Simulation summary

- Sn₃GeSi₂N₈ (space group Pm, monoclinic): HSE06@PBE computed Eg 2.28 eV
- Nb₂O₅ (niobium pentoxide) (space group I4/mmm, tetragonal): PBEsol average volume per atom 18.9 Å³ per atom [measured: Nb2O5 (C2/c): volume = 11.91 Å³/atom (diffraction)]
- Pt₇GeSi (space group P3m1, trigonal): PBE average volume per atom 15.7 Å³ per atom
- HfZr₆VN₈ (space group P2/m, monoclinic): PBEsol D(E) averaged from about 0.4 eV below to about 0.4 eV above EF 0.360 states/eV per atom, near-EF spin polarization 5.95 %, highest spin magnetic moment among all atomic sites 1.029 μB